First-principles data

GFN1-xTB (tight binding) predicts that Ga₈P₇As in R3 has a volume of 21 Å³ per atom. PBE gives CsBaSb₄ in Pm (+1% biaxial strain in the (100) plane, other dimensions held) a mean distance to the nearest neighbour of 3.190 Å, a shortest distance from Ba to its first shell of neighbours of 3.522 Å and a longest distance from Ba to its first shell of neighbours of 4.359 Å. PBE+D3(BJ) predicts that HgBeS₂ in P4/mmm has a density of states within about 0.2 eV of the Fermi level of 0.248 states/eV per atom and a mean Fermi velocity of 6.829 10⁵ m/s. LDA predicts that ScInAl2N4 in I-4 (-1% biaxial strain in the (001) plane) has a calculated band gap of 2.7 eV. PBEsol predicts that Li2SnTeO6 in R3 has a volume of 10 Å³ per atom. When Li2SnTeO6 (Pnn2) is measured, the volume is 10.89 Å³/atom (diffraction). PBEsol gives a freestanding sheet of TiVO₄ a density of states within about 0.2 eV of the Fermi level of 0.565 states/eV per atom and a spin polarisation near the Fermi level of 99.89 %. LDA gives Mg5S2Se2Te in R3m an electron effective mass of 0.20 electron masses. LDA predicts that CdZnTe2 in P3m1 has a volume of 30 Å³ per atom. PBEsol predicts that Ge₃Si₃N₈ in Cc (+3% biaxial strain in the (001) plane, other dimensions held) has a mean distance to the nearest neighbour of 1.790 Å, a shortest distance from N to its first shell of neighbours of 1.755 Å and a longest distance from N to its first shell of neighbours of 1.914 Å. PBE gives FeCo in Imma a density of 8.342 g/cm³, a mean distance to the nearest neighbour of 2.448 Å, a lattice constant a of 2.831 Å, a lattice constant b of 4.007 Å, a lattice constant c of 8.054 Å and a mean distance from the Fe site to its 12 nearest neighbours of 2.581 Å. When FeCo (wairauite, Pm-3m) is measured, the density is 8.2 g/cm³. PET-OMat-S (machine-learned potential) predicts that TaSi₅C₆ in P3m1 (remark: doubtful: the cell is unstable against strain in DFT) has a bulk modulus of 202 GPa. WC predicts that CrB-type HfAl has a calculated band gap of 0.0 eV. PET-OMAD-S (machine-learned potential) gives a freestanding sheet of CuSnO₂ (+2.4% biaxial strain in its plane) a lowest optical phonon at the zone centre (negative if imaginary) of 151.0 cm⁻¹. PBEsol gives PtHg2GaPb2 in R-3m (+4.5% shear strain between [0001] and [11-20]) a density of states within about 0.2 eV of the Fermi level of 0.382 states/eV per atom. PBEsol predicts that TiMoSi in P-62m (on the lattice of TiCoSi) has a density of states within about 0.2 eV of the Fermi level of 0.872 states/eV per atom. RPBE predicts that AgCu₂Al in P-6m2 (remark: doubtful: it includes the strain energy of another functional's geometry) has a formation energy of 0.0 eV per atom.